GGA-PBEsol gives HfN₆Nb₂Zr₃ (P6̄m2, #187) (remark: without LO-TO splitting) a highest phonon wavenumber at q = 0 (without LO–TO splitting) of 656 cm^-1.

PET-OMat-S (machine-learned potential) predicts that PdRh₂Zn₃ (P4/mmm, #123) (remark: without LO-TO splitting) has a highest phonon wavenumber at q = 0 (without LO–TO splitting) of 214 cm^-1.

PET-MAD-S 1.6 (machine-learned potential) predicts that Cu2CdGeSe2Te2 (Fmm2) (remark: without LO-TO splitting) has a highest phonon wavenumber at q = 0 (without LO–TO splitting) of 234 cm^-1.

r²SCAN gives In₆PSb₅ (C222, #21) (at 2 gigapascals) (remark: without LO-TO splitting) a highest phonon wavenumber at q = 0 (without LO–TO splitting) of 302 cm^-1.

HSE gives CdScY (I4mm, #107) (remark: without LO-TO splitting) a highest phonon wavenumber at q = 0 (without LO–TO splitting) of 166 cm^-1.

PET-MAD-S 1.6 (machine-learned potential) predicts that B7NP6 (I-4m2) (remark: without LO-TO splitting) has a highest phonon wavenumber at q = 0 (without LO–TO splitting) of 898 cm^-1.

r²SCAN predicts that AsGa₃N₂ (P3m1, #156) (remark: without LO-TO splitting) has a highest phonon wavenumber at q = 0 (without LO–TO splitting) of 640 cm^-1.

r²SCAN predicts that BrH₄IRb₆ (C2/m, #12) (same cell size and shape as Cs₆H₄IBr) (remark: without LO-TO splitting) has a highest phonon wavenumber at q = 0 (without LO–TO splitting) of 581 cm^-1.

r²SCAN predicts that SrTe (Pm-3m) (on the lattice of BaTe) (remark: without LO-TO splitting) has a highest phonon wavenumber at q = 0 (without LO–TO splitting) of 34 cm^-1.

r²SCAN predicts that BeS₂Se₂Zn₃ (Pm, #6) (remark: without LO-TO splitting) has a highest phonon wavenumber at q = 0 (without LO–TO splitting) of 481 cm^-1.

PET-OMAD-S (machine-learned potential) predicts that AgCuGeS₃SeSr (P1, #1) (at 2 gigapascals) (remark: without LO-TO splitting) has a highest phonon wavenumber at q = 0 (without LO–TO splitting) of 390 cm^-1.

GGA-PBEsol predicts that SrCa2Zn2Ga2 (R-3m) (remark: without LO-TO splitting) has a highest phonon wavenumber at q = 0 (without LO–TO splitting) of 193 cm^-1.

GGA-PBEsol gives Al₂GaIn₂Sb₅ (R3m, #160) (remark: without LO-TO splitting) a highest phonon wavenumber at q = 0 (without LO–TO splitting) of 316 cm^-1.

r²SCAN gives AsF₅ORb₂ (I4mm, #107) ((110)-plane biaxial strain: -1%) (remark: without LO-TO splitting) a highest phonon wavenumber at q = 0 (without LO–TO splitting) of 876 cm^-1.

GGA-PBEsol gives Ba2MnTeO6 (Fm-3m) (-0.75% biaxial strain in the (001) plane) (remark: not the ground state; without LO-TO splitting) a highest phonon wavenumber at q = 0 (without LO–TO splitting) of 556 cm^-1.

HSE12s predicts that HfMgPtZn (F4̄3m, #216) (remark: without LO-TO splitting) has a highest phonon wavenumber at q = 0 (without LO–TO splitting) of 270 cm^-1.

MACE-MPA-0 (machine-learned potential) predicts that NbV (Fd3̄m, #227) (same cell size and shape as TaNb) (remark: without LO-TO splitting) has a highest phonon wavenumber at q = 0 (without LO–TO splitting) of 176 cm^-1.

HSE gives dhcp Pd (P6₃/mmc, #194) (uniaxially strained by -0.8% along [112̄0]) (remark: without LO-TO splitting) a highest phonon wavenumber at q = 0 (without LO–TO splitting) of 218 cm^-1.

HSE gives rock-salt PbSe (Fm-3m) (-2.4% uniaxial strain along [111]) (remark: without LO-TO splitting) a highest phonon wavenumber at q = 0 (without LO–TO splitting) of 46 cm^-1. Measurements on unstrained PbSe (NaCl type, Fm-3m) find a zone-centre TO phonon of 44 cm⁻¹ (77 K).

rVV10 predicts that SeSn (P3m1, #156) (remark: doubtful: it relaxed to a cell whose proportions differ from the given one's by over 8%; without LO-TO splitting) has a highest phonon wavenumber at q = 0 (without LO–TO splitting) of 163 cm^-1.

GGA-PBEsol gives Al₂BGa₂P₅ (R3m, #160) (same cell size and shape as Ga₂Al₂BAs₅) (remark: without LO-TO splitting) a highest phonon wavenumber at q = 0 (without LO–TO splitting) of 658 cm^-1.

MACE-MPA-0 (machine-learned potential) gives K₃MoNaO₈W (P3m1, #156) (uniaxial ε_[112̄0] = +1%, ε_⊥ = 0) (remark: doubtful: the cells may differ in a second way, such as a distortion that only some of them made, so their differences needn't come from the stated change; without LO-TO splitting) a highest phonon wavenumber at q = 0 (without LO–TO splitting) of 880 cm^-1.

HSEsol gives hexagonal FeGe (P6/mmm) (-3.6% uniaxial strain along [1-100]) (remark: without LO-TO splitting) a highest phonon wavenumber at q = 0 (without LO–TO splitting) of 354 cm^-1. When unstrained FeGe (cubic B20, P213) is measured, the highest zone-centre phonon is 290 cm⁻¹ (single crystal, far-infrared reflectivity).

BEEF-vdW predicts that CuFr₂I₆Mo (Fm3̄m, #225) (remark: not the ground state; without LO-TO splitting) has a highest phonon wavenumber at q = 0 (without LO–TO splitting) of 147 cm^-1.

rev-vdW-DF2 gives SSe₂Sn₃Te₃ (P3m1, #156) (remark: without LO-TO splitting) a highest phonon wavenumber at q = 0 (without LO–TO splitting) of 214 cm^-1.

r2SCAN+D3(BJ) gives 1T-S₂Ti (P3̄m1, #164) (sheared by +2.25% between the [112̄0] and [11̄00] axes) (remark: without LO-TO splitting) a highest phonon wavenumber at q = 0 (without LO–TO splitting) of 380 cm^-1.

r²SCAN predicts that CdSe (P42/mnm) (+3.6% shear strain between [110] and [001]) (remark: without LO-TO splitting) has a highest phonon wavenumber at q = 0 (without LO–TO splitting) of 191 cm^-1.

GGA-PBEsol gives Ti (P6/mmm) (+2.4% uniaxial strain along [1-100]) (remark: without LO-TO splitting) a highest phonon wavenumber at q = 0 (without LO–TO splitting) of 222 cm^-1.

r²SCAN gives CoO₃V (Cmcm, #63) (remark: without LO-TO splitting) a highest phonon wavenumber at q = 0 (without LO–TO splitting) of 939 cm^-1.

vdW-DF2 predicts that O1-NiO2 (P-3m1) (-1.6% uniaxial strain along [1-100]) (remark: doubtful: it relaxed to a cell whose proportions differ from the given one's by over 8%; without LO-TO splitting) has a highest phonon wavenumber at q = 0 (without LO–TO splitting) of 601 cm^-1.

MACE-MPA-0 (machine-learned potential) predicts that AlGa₃N₂Sb₂ (P3m1, #156) (remark: without LO-TO splitting) has a highest phonon wavenumber at q = 0 (without LO–TO splitting) of 499 cm^-1.

r²SCAN gives ordered Sn₀.₅Ge₀.₅S₂ (I4̄, #82) ((100)-plane biaxial strain: +3%) (remark: without LO-TO splitting) a highest phonon wavenumber at q = 0 (without LO–TO splitting) of 386 cm^-1.